Computed values

Crystal  Symmetry  Functional  Remark  ΔE<sub>f</sub> [eV/atom]  measured
CaZrO3  P4/mbm  MACE-MPA-0 (machine-learned potential)  -  -3.34  CaZrO3 (Pnma): formation enthalpy = -1776 kJ/mol (powder, 298.15 K, hydrofluoric acid solution calorimetry)
BaSrMnO<sub>4</sub>  I4mm, no. 107  vdW-DF  doubtful: it includes the strain energy of another functional's geometry  -2.77  -
ordered Sr<sub>2</sub>Au<sub>2</sub>As<sub>0.5</sub>P<sub>0.5</sub>Bi  P3m1, no. 156  r²SCAN  -  -0.90  -
BaTaO<sub>2</sub>  C2/m, no. 12  GGA-PBEsol  doubtful: it relaxed to a cell whose proportions differ from the given one's by over 8%  -1.94  -
V<sub>2</sub>Cr<sub>2</sub>C<sub>3</sub>  C2/m, no. 12  GGA-PBEsol  -  -0.37  -
Au<sub>8</sub>In  I4/mmm, no. 139  r²SCAN  -  -0.06  -
Cs<sub>2</sub>NaRuC<sub>6</sub>N<sub>6</sub>  Fm-3m, no. 225  SCAN+rVV10  doubtful: it includes the strain energy of another functional's geometry  -0.21  -
Ti5C3P2  R-3m  PET-OMAD-S (machine-learned potential)  -  -1.11  -
TiBiO<sub>3</sub>  R-3c, no. 167  r²SCAN  -  -2.21  -
Ca<sub>2</sub>TiRh<sub>3</sub>  R-3m, no. 166  RPA@r2SCAN  doubtful: it includes the strain energy of another functional's geometry  -0.44  -
ordered HfBr<sub>2.5</sub>Cl<sub>0.5</sub>  Amm2, no. 38  SevenNet-l3i5 (machine-learned potential)  doubtful: it includes the strain energy of another functional's geometry  -1.48  -
ordered PtS<sub>1.5</sub>Se<sub>0.25</sub>Te<sub>0.25</sub>  P3m1, no. 156  LDA  doubtful: it includes the strain energy of another functional's geometry  -0.46  -
Pt<sub>2</sub>Cu<sub>3</sub>  R-3m, no. 166  HSE06  -  -0.10  -
CoCuAl<sub>6</sub>  P-6m2, no. 187  LAK  doubtful: it includes the strain energy of another functional's geometry  -0.08  -
Ni<sub>4</sub>N<sub>3</sub>  I4/mmm, no. 139  RPA@PBEsol  doubtful: it includes the strain energy of another functional's geometry  0.46  -
Ta<sub>5</sub>Ga<sub>6</sub>  Cmmm, no. 65  BEEF-vdW  doubtful: it includes the strain energy of another functional's geometry  -0.06  -
KBe2BO3H2  R32  SevenNet-l3i5 (machine-learned potential)  doubtful: it relaxed to a cell whose proportions differ from the given one's by over 8%  -1.75  -
NbAg<sub>2</sub>  Immm, no. 71  r²SCAN  -  0.31  -
Ta<sub>2</sub>Mo<sub>3</sub>  I4/mmm, no. 139  LDA  -  -0.19  -
MgPb<sub>4</sub>SSe<sub>4</sub>  I4/m, no. 87  LDA  doubtful: it includes the strain energy of another functional's geometry  -0.66  -
NbV2Ge6  C222  r²SCAN  -  -0.19  -
MnRu2PtNi4  P4/mmm  r²SCAN  doubtful  0.06  -
Ca<sub>4</sub>HgTe<sub>4</sub>S  Immm, no. 71  HSE06  -  -1.49  -
ordered Sr<sub>0.5</sub>Ca<sub>0.5</sub>SnO<sub>3</sub>  P4/mmm, no. 123  GGA-PBEsol  -  -2.25  -